Simulation summary

HgZnTe2 (P4/mmm) was studied in MACE-MPA-0 (machine-learned potential), where its elastic constant C44 equals 14.70 GPa, its Poisson's ratio (Hill average) equals 0.341, its longitudinal speed of sound in a polycrystal equals 2.917 km/s, its transverse speed of sound in a polycrystal equals 1.433 km/s and its elastic Debye temperature equals 159.4 K.
Within SevenNet-l3i5 (machine-learned potential), YSc2N3 (I4/mmm) (cell parameters taken from Sc2InN3) is found to have an elastic constant C44 of 125.9 GPa, a Poisson's ratio (Hill average) of 0.239, a longitudinal speed of sound in a polycrystal of 8.991 km/s, a transverse speed of sound in a polycrystal of 5.262 km/s and an elastic Debye temperature of 758.1 K.
Experimentally, InN (P63mc) has a Vickers hardness of 11.2 GPa and a Debye temperature of 660 K (calorimetric, fit over narrow temperature range, heat capacity Debye fit). Experimentally, InN (P63mc) has a C44 of 55 GPa (film, grazing-incidence inelastic x-ray scattering). wurtzite InN (P6_3mc) was studied in PET-OMAD-S (machine-learned potential), where its elastic constant C44 equals 42.76 GPa, its Poisson's ratio (Hill average) equals 0.333, its Vickers hardness (empirical estimate) equals 7.323 GPa, its longitudinal speed of sound in a polycrystal equals 5.305 km/s, its transverse speed of sound in a polycrystal equals 2.654 km/s and its elastic Debye temperature equals 355.2 K.
MoHfN2 (P-3m1) was studied in DFT-PBE, where its elastic constant C44 equals 218.8 GPa, its Poisson's ratio (Hill average) equals 0.227, its longitudinal speed of sound in a polycrystal equals 6.875 km/s, its transverse speed of sound in a polycrystal equals 4.085 km/s and its elastic Debye temperature equals 604.9 K.
WMoCSi (P3m1) was studied in MACE-MPA-0 (machine-learned potential), where its elastic constant C44 equals 88.15 GPa, its Poisson's ratio (Hill average) equals 0.335, its longitudinal speed of sound in a polycrystal equals 5.707 km/s, its transverse speed of sound in a polycrystal equals 2.841 km/s and its elastic Debye temperature equals 409.3 K.
In experiments on ZrN (Fm-3m), the C44 is 138 GPa (295 K, neutron scattering), the Poisson's ratio is 0.25 and the Debye temperature is 515 K (calorimetric). Within DFT-PBE, rocksalt ZrN (Fm-3m) is found to have an elastic constant C44 of 116.2 GPa, a Poisson's ratio (Hill average) of 0.254, a longitudinal speed of sound in a polycrystal of 7.878 km/s, a transverse speed of sound in a polycrystal of 4.523 km/s and an elastic Debye temperature of 650.9 K.
Sn2Si4CGe5 (P3m1) was studied in PET-OMat-S (machine-learned potential), where its elastic constant C44 equals 32.32 GPa.
Ga3PAs2 (P3m1) was studied in PET-OMAD-S (machine-learned potential), where its elastic constant C44 equals 33.61 GPa, its Poisson's ratio (Hill average) equals 0.263, its Vickers hardness (empirical estimate) equals 5.824 GPa, its longitudinal speed of sound in a polycrystal equals 4.920 km/s, its transverse speed of sound in a polycrystal equals 2.791 km/s and its elastic Debye temperature equals 330.7 K.
BiBe2I (P3m1) was studied in DFT (LDA) (remark: doubtful), where its elastic constant C44 equals 14.77 GPa and its Poisson's ratio (Hill average) equals 0.293.
Within PET-OMat-S (machine-learned potential), Ga8Ru4Gd (I4/mmm) is found to have an elastic constant C44 of 62.15 GPa.
MoW5N6 (P3m1) was studied in PET-OMAD-S (machine-learned potential), where its elastic constant C44 equals 77.62 GPa.
In3PAs2 (P3m1) was studied in PET-MAD-S 1.6+D3(BJ) (machine-learned potential), where its elastic constant C44 equals 22.16 GPa, its Poisson's ratio (Hill average) equals 0.316, its Vickers hardness (empirical estimate) equals 3.853 GPa, its longitudinal speed of sound in a polycrystal equals 4.203 km/s, its transverse speed of sound in a polycrystal equals 2.181 km/s and its elastic Debye temperature equals 241.9 K.
Hg4CdS4Te (R3m) was studied in MACE-MPA-0 (machine-learned potential), where its elastic constant C44 equals 12.03 GPa.
Within PET-OMat-S+D3(BJ) (machine-learned potential), ZnHg2Te3 (I-4m2) is found to have an elastic constant C44 of 21.94 GPa, a Poisson's ratio (Hill average) of 0.342, a longitudinal speed of sound in a polycrystal of 2.931 km/s, a transverse speed of sound in a polycrystal of 1.436 km/s and an elastic Debye temperature of 150.1 K.
NaLaPI (P4/mmm) was studied in PBE+D3, where its elastic constant C44 equals 15.64 GPa, its Poisson's ratio (Hill average) equals 0.256, its longitudinal speed of sound in a polycrystal equals 4.305 km/s, its transverse speed of sound in a polycrystal equals 2.465 km/s and its elastic Debye temperature equals 264.0 K.
CrTi2N3 (P-3m1) was studied in MACE-MPA-0 (machine-learned potential), where its elastic constant C44 equals 157.2 GPa, its Poisson's ratio (Hill average) equals 0.271, its longitudinal speed of sound in a polycrystal equals 8.525 km/s, its transverse speed of sound in a polycrystal equals 4.780 km/s and its elastic Debye temperature equals 758.7 K.